MS-PBEl gives TiSi2-type TiGe2 an average volume per atom of 16 Å^3/atom. Experiment gives it a volume of 15.97 Å³/atom (diffraction).
HSE06 predicts that rhombohedral Li5HF4 (space group R-3m) (+3% biaxial strain in the (0001) plane) has a calculated lowest direct band-gap energy E_dir of 6.956 eV.
r2SCAN predicts that ilmenite-type MgGeO3 (-0.5% uniaxial strain along [0001]) has a lattice parameter a of 4.949 Å, a length of lattice vector c of 13.66 Å, a ρ of 4.983 g/cm^3, an average nearest-neighbor distance ⟨d_NN⟩ of 1.896 Å, a smallest first-neighbour distance of magnesium of 2.015 Å and a longest Mg–neighbour distance in the first coordination sphere of 2.163 Å. In the lab, unstrained MgGeO3 (R-3) shows a = 4.937, c = 13.741 Å (298 K, X-ray powder diffraction). In the lab, unstrained MgGeO3 (ilmenite, R-3) shows a density of 4.97 g/cm³.
PBEsol predicts that SrZnSi (space group I41md) has a bulk resistivity × MFP, basal plane of 18.93 10⁻¹⁶ Ω m², an isotropic Poisson ratio (VRH) of 0.235, a polycrystalline longitudinal elastic wave velocity v_l of 4.892 km s⁻¹, a transverse elastic wave velocity in the polycrystal of 2.878 km s⁻¹ and a Debye temperature (elastic) of 334.7 K.